Simulation summary

4H-CSi by non-SCC DFTB (tight binding) (remark: without LO-TO splitting) => highest phonon wavenumber at q = 0 (without LO–TO splitting) 800 cm⁻¹ [expt.: CSi (3-layer polytype, F-43m): highest zone-centre phonon = 795 cm⁻¹ (Raman)]
2H-Te₂W, (0001) in-plane biaxial strain of +1.5%, no out-of-plane cell relaxation by rev-vdW-DF2 => mean nearest-neighbor separation 2.747 Å, d_min(Te–first shell) 2.747 Å, longest Te bond length in the first coordination shell 2.747 Å
cubic NSc by PBE => bulk modulus K 203 GPa [expt.: bulk modulus = 221 GPa (powder, synchrotron XRD in a diamond anvil cell to 53.9 GPa)]
ordered W₀.₂₅Mo₀.₇₅Te₂ (Pm) by r2SCAN+D3(BJ) => density of states within about 0.4 eV of the Fermi energy 0.277 states/eV per atom
lead chromium oxide PbCr₂O₄ (Ama2) by PBE+U => E_form -1.74 eV atom⁻¹
iridium nickel germanide IrNiGe (P6₃/mmc) by SevenNet-l3i5 (machine-learned potential) => atomic volume 13.1 Å³ per atom
hafnium platinum telluride HfPt₃Te₈ (C2/m) by PBEsol => calculated energy gap 0.00 eV
indium aluminum oxide InAlO₃ (R3m) by r2SCAN => atomic volume 10.4 Å³ per atom